When the AlPtLaSi2(100) surface (space group I4mm, #107) (t_film = 6.5 Å) is calculated with BEEF-vdW, the density of states within about 0.2 eV of the Fermi level is 0.477 states/eV per atom.
We ran PBEsol on Cu4AgCo (space group P4mm, #99) and found that its elastic constant C13 is 145.0 GPa, its elastic constant C33 is 189.5 GPa, its elastic constant C44 is 86.88 GPa, its largest spin moment on one atom is 1.613 μB, its Poisson's ratio (Hill average) is 0.344 and its longitudinal speed of sound in a polycrystal is 5.001 km/s.
We ran PBEsol on the Ni2LaGeN(100) surface (space group Cmcm, #63) (t_film = 7.3 Å) and found that its work function is 3.76 eV.
We ran PBEsol+DMFT on Hf replacing Ni in trirutile Ta2NiO6 (on 1 of 4 sublattice sites) and found that its largest lasting moment of a d shell in the paramagnet is 1.884 μB and its largest instantaneous moment of a d shell is 1.925 μB.
We ran WC on Fe replacing Cu in CuNiRu2 (space group P4/mmm, #123) (on 1 of 9 sublattice sites) and found that its density of states within about 0.4 eV of the Fermi level is 1.281 states/eV per atom, its spin polarisation near the Fermi level is -0.42 % and its largest spin moment on one atom is 2.388 μB.
We ran PBEsol+SOC on a two-dimensional structure of MnTiS4 (space group P2/m, #10) (layer count 2) and found that its density of states within about 0.2 eV of the Fermi level is 0.216 states/eV per atom, its largest spin moment on one atom is 2.757 μB and its largest orbital moment on one atom, in size is 0.004 μB.
We ran rigid-ion Morse (force field) on Li2O (space group Pnma) and found that its volume is 7.8 Å³/atom. Measurements on Li2O (Fm-3m) find a volume of 8.18 Å³/atom (diffraction).
When Ni2Mg3O6 (space group I4/mmm, #139) is calculated with r²SCAN, the volume is 10.2 Å³/atom.